DFT results

In experiments on NbN (Fm-3m), the shear modulus is 165 GPa (Voigt average of elastic constants measured by neutron scattering), the Young's modulus is 400 GPa (sound velocity), the Poisson's ratio is 0.26 (sound velocity), the C11 is 608 GPa (295 K, neutron scattering) and the C12 is 134 GPa (295 K, neutron scattering). We ran rVV10 on δ-NbN and found that its aggregate shear modulus is 115 GPa, its isotropic Young's modulus is 306 GPa, its ν$_{iso}$ is 0.326, its C$_{11}$ is 626 GPa, its C$_{12}$ is 126 GPa and its C$_{13}$ is 126 GPa.